{"formula": "beta-cristobalite silica", "sg": "I-42d", "xc": "DFT (LDA)", "average volume per atom [Å^3/atom]": 14.7, "experiment": "SiO2 (P3221): volume = 12.56 Å³/atom (298 K, diffraction)"}
{"formula": "zinc oxide (ZnO)", "case": "at 8 GPa", "xc": "PET-MAD-S 1.6 (machine-learned potential)", "average volume per atom [Å^3/atom]": 11.2, "experiment": "ZnO (P63mc) at ambient pressure: volume = 11.80 Å³/atom (diffraction)"}
{"formula": "aluminum (Al)", "xc": "EAM (force field)", "average volume per atom [Å^3/atom]": 16.6, "experiment": "volume = 16.41 Å³/atom (diffraction)"}
{"formula": "hexagonal niobium diboride", "case": "at 4 GPa", "xc": "PET-OMAD-S (machine-learned potential)", "average volume per atom [Å^3/atom]": 9.0}
{"formula": "galena (lead sulfide)", "xc": "DFT (LDA)", "average volume per atom [Å^3/atom]": 24.8, "experiment": "volume = 25.91 Å³/atom (150 K, diffraction)"}
{"formula": "Pb2SnS2Se", "sg": "P-3m1", "xc": "rev-vdW-DF2", "average volume per atom [Å^3/atom]": 27.7}
{"formula": "Ti", "sg": "P6/mmm", "case": "at 12 GPa", "xc": "PET-OMAD-S (machine-learned potential)", "average volume per atom [Å^3/atom]": 15.0, "experiment": "Ti (P63/mmc) at ambient pressure: volume = 17.66 Å³/atom (diffraction)"}
{"formula": "1T-lithium titanium disulfide", "case": "-0.8% (11-20) biaxial strain", "xc": "DFT-r2SCAN", "average volume per atom [Å^3/atom]": 15.7, "experiment": "unstrained LiTiS2 (P-3m1): volume = 16.03 Å³/atom (diffraction)"}
{"formula": "NiCuAl2", "sg": "R3m", "xc": "DFT-PBEsol", "average volume per atom [Å^3/atom]": 13.1}
{"formula": "rock-salt scandium arsenide", "sg": "Fm-3m", "xc": "DFT-r2SCAN", "average volume per atom [Å^3/atom]": 20.5, "experiment": "volume = 20.39 Å³/atom (diffraction)"}
{"formula": "antifluorite sodium selenide", "xc": "DFT-PBE", "average volume per atom [Å^3/atom]": 26.9, "experiment": "volume = 26.31 Å³/atom (diffraction)"}
{"formula": "TaW7", "sg": "Im-3m", "xc": "rVV10", "average volume per atom [Å^3/atom]": 16.6}